compound	symmetry	theory	remark	result	measured
Ag(C2H6N2S)(CN)	P-1, No. 2	r2SCAN+rVV10	-	electron effective mass m_e* (12° off the b-axis) 1.1 m_e; electron effective mass at 20° from the normal to the ab plane 3.2 m_e; effective mass of conduction electrons along a direction inclined 11° to the reciprocal lattice vector a* 8.7 m_e	-
YCo2As2	I4/mmm	r²SCAN	-	stiffness coefficient c11 238 GPa; stiffness coefficient c12 67.1 GPa; stiffness coefficient c13 92.5 GPa; stiffness coefficient c33 197 GPa; stiffness coefficient c44 78.9 GPa; stiffness coefficient c66 66.6 GPa	-
CCuLaMn	P4/nmm, No. 129	r²SCAN	-	5d-projected electron count per La site in the occupied bands 2.2; mean energy of the filled lanthanum 5d states measured from the Fermi level -2.80 eV; 4f-projected electron count per La site in the occupied bands 0.2; mean energy of the filled lanthanum 4f states measured from the Fermi level -1.97 eV; 3d-projected electron count per Mn site in the occupied bands 5.6; mean energy of the filled manganese 3d states measured from the Fermi level -3.05 eV	-
GaO6V2	P4_2nm, No. 102	r2SCAN+U	-	largest magnetic moment from the spin density integrated over an atomic sphere 0.79 μB; min E(other magnetic orders) − min E(altermagnetic orders) -0.7 meV per magnetic atom	-
Nb12IrGa3	Pmmm	r²SCAN	-	4d-projected electron count per Nb site in the occupied bands 4.2; mean energy of the filled niobium 4d states measured from the Fermi level -2.05 eV; 5d-projected electron count per Ir site in the occupied bands 7.7; mean energy of the filled iridium 5d states measured from the Fermi level -3.65 eV; 4s-projected electron count per Ga site in the occupied bands 1.0; mean energy of the filled gallium 4s states measured from the Fermi level -7.12 eV	-
Ac2Mn2S5	C2/m, No. 12	r²SCAN	-	m_e*[010] 0.47 m_e; effective electron mass at 7° to the a direction 0.65 m_e; electron effective mass at 7° from the normal to the ab plane 1.1 m_e	-
ScNb2Pd9	P4/mmm	r²SCAN	-	3d-projected electron count per Sc site in the occupied bands 1.7; mean energy of the filled scandium 3d states measured from the Fermi level -3.42 eV; 4d-projected electron count per Nb site in the occupied bands 4.0; mean energy of the filled niobium 4d states measured from the Fermi level -3.57 eV; 4d-projected electron count per Pd site in the occupied bands 9.2; mean energy of the filled palladium 4d states measured from the Fermi level -3.91 eV	-
NpS5Tl5	P-1, No. 2	r2SCAN+rVV10	-	m_e* 3.10 m_e	-
NaSe4Sr2Y	P2/m, No. 10	r2SCAN + spin-orbit coupling	-	split-off energy Δ_so 0.38 eV; hole-band spin splitting 0.00 meV; α (VB spin splitting) 0.00 eV Å; SOC-induced conduction-band spin splitting 0.00 meV; conduction-band spin-splitting coefficient α 0.00 eV Å	-
AgCl6InTl	C2, No. 5	r2SCAN+rVV10	-	electron effective mass m_n* (density of states) 14 m_e; conduction band effective density of states N_c at 300 K 1.3e+21 per cm³; E(next same-spin CB) − E(lowest CB) 2.79 eV; m_h* 3.3 m_e; hole DOS mass m_dh 3.7 m_e; valence band effective density of states N_v at 300 K 1.8e+20 per cm³	-
Mg4Au3	R-3m	r²SCAN	-	bulk modulus B_0 74 GPa	-
Cu14GeMn	Amm2, No. 38	r²SCAN	-	Cu–Cu nearest-neighbor distance 2.51 Å; minimum Cu–Ge interatomic distance 2.54 Å; minimum Mn–Ge interatomic distance 2.55 Å	-
LaCu2Sn2	P21/m	r²SCAN	-	atomic volume 21.5 A^3/atom	LaCu2Sn2 (P4/nmm): volume 20.94 Å³/atom (diffraction)
Ga4La2NiPt3	P-4m2, No. 115	r²SCAN	-	interband part of Im ε(ω) at a photon energy of 0.5 eV 80; interband part of Im ε(ω) at a photon energy of 0.75 eV 53; interband part of Im ε(ω) at a photon energy of 1 eV 40; interband part of Im ε(ω) at a photon energy of 1.25 eV 20; interband part of Im ε(ω) at a photon energy of 1.5 eV 17; interband part of Im ε(ω) at a photon energy of 2 eV 15	-
GaN3Sc4	P6_3/mmc, No. 194	r²SCAN	-	3d-projected electron count per Sc site in the occupied bands 1.5; mean energy of the filled scandium 3d states measured from the Fermi level -3.21 eV; 4s-projected electron count per Ga site in the occupied bands 1.3; mean energy of the filled gallium 4s states measured from the Fermi level -5.67 eV; 4p-projected electron count per Ga site in the occupied bands 2.3; mean energy of the filled gallium 4p states measured from the Fermi level -1.94 eV	-
CoRhTi2	P4/mmm, No. 123	r²SCAN	-	largest magnetic moment from the spin density integrated over an atomic sphere 1.55 μB	-
O6PuRb2Tl3	C2/m, No. 12	r²SCAN	-	minimum Pu–O interatomic distance 1.94 Å; minimum Tl–O interatomic distance 2.46 Å; minimum Rb–O interatomic distance 2.80 Å	-
La3NiGeS7	P1	r²SCAN	-	modulus of elasticity in shear 28.7 GPa; elastic modulus 74.9 GPa; Poisson ratio 0.31; calculated density 4.67 g/cm3; hydrostatic bulk modulus 64.0 GPa; A_U 0.18	-
AlHf2Mn2	P4/mbm, No. 127	r²SCAN	-	unscreened plasma energy of the conduction electrons 3.91 eV; minimum unscreened plasma energy over polarizations 3.25 eV; lowest volume plasmon energy E_p 16.44 eV; quasi-static Q_LSPR (−ε_1/ε_2) at 633 nm 0.04; solar absorptance α_s (opaque) 42 %; visible light transmittance of a 10 nm film 21 %	-
Ta3Nb2Fe2	I4/mmm	r²SCAN	-	unscreened plasma energy of the conduction electrons 4.16 eV; minimum unscreened plasma energy over polarizations 2.81 eV; lowest volume plasmon energy E_p 20.92 eV; quasi-static Q_LSPR (−ε_1/ε_2) at 633 nm 0.14; solar absorptance α_s (opaque) 34 %; visible light transmittance of a 10 nm film 16 %	-
CaHfIr2Zr	I-4m2, No. 119	r²SCAN	metallic, and in good metals electrons carry most of the heat	K/G 3.72; longitudinal elastic wave velocity (v_l) 4.09 km/s; shear-wave speed c_s 1.82 km/s; mean sound velocity v_m 2.05 km/s; T_D 217 K; minimal lattice thermal conductivity (k_min) 0.54 W/mK	-
S4TaZr	P2/m, No. 10	r2SCAN+rVV10	-	stiffness coefficient c44 13.2 GPa; stiffness coefficient c55 13.1 GPa; stiffness coefficient c66 64.1 GPa; stiffness coefficient c15 4.8 GPa; stiffness coefficient c25 -4.7 GPa; stiffness coefficient c35 0.2 GPa	-
In2O8Rh3	C2/m, No. 12	r²SCAN	-	N_5s(E_F) of In in states/(eV·In atom) 0.020; N_5p(E_F) of In in states/(eV·In atom) 0.026; N_4d(E_F) of Rh in states/(eV·Rh atom) 0.91; N_2p(E_F) of O in states/(eV·O atom) 0.20	-
AgMgScF6	P-31c	r²SCAN	-	calculated smallest valence-to-conduction band separation at the same k-point 3.68 eV	-